Formula  Space group  Case  Theory  Remark  Result  lab value
cubic strontium hydride fluoride  F-43m  -  GW (G₀W₀@PBE)  -  computed lowest direct band-gap energy E_dir 7.735 eV  -
galena (lead sulfide)  Fm-3m  -  PET-OMAD-S (machine-learned potential)  -  volume 25.7 Å³/atom  volume 25.91 Å³/atom (150 K, diffraction)
orthorhombic vanadium ruthenium carbide VRuC  Pmma  -  DFT (PBE)  -  largest atomic spin magnetic moment 0.000 μ_B  -
trigonal As1 In6 P5  P3m1  -  WC  doubtful: the gap is so narrow that the bands may be crossed or inverted  computed lowest direct band-gap energy E_dir 0.074 eV  -
monoclinic Bi3 Ge4 Sc1 Te10  Pm  +1.5% biaxial strain parallel to (001)  DFT (PBEsol)  -  average in-plane stress (tensile positive) 1.485 GPa  -
tetragonal CoAu3AgCd3 intermetallic  P4mm  -  WC  -  density of states within about 0.2 eV of the Fermi energy 0.562 states/eV per atom; spin polarisation of the electronic states near the Fermi level -46.95 %; largest atomic spin magnetic moment 1.439 μ_B  -
tetragonal Ge2 Si1 Sn1  P-4m2  -2% [100] uniaxial strain  DFT (PBE)  -  E(ε) − E(0) 3.154 meV per atom; uniaxial stress (tension positive) -1.857 GPa  -
orthorhombic Ge1 O6 Ti2  C222  -  HSE06 hybrid DFT  -  computed energy gap 5.24 eV  -